Calculated properties

1. vacancy-ordered double perovskite cesium tellurium chloride in Fm-3m, under 3 GPa pressure: PBE cell volume per atom 29.0 A^3/atom [measured: Cs2TeCl6 (Fm-3m) at ambient pressure: volume = 31.69 Å³/atom (diffraction)]
2. ordered CdTe0.75Se0.25 in P-43m: PBEsol cell volume per atom 32.7 A^3/atom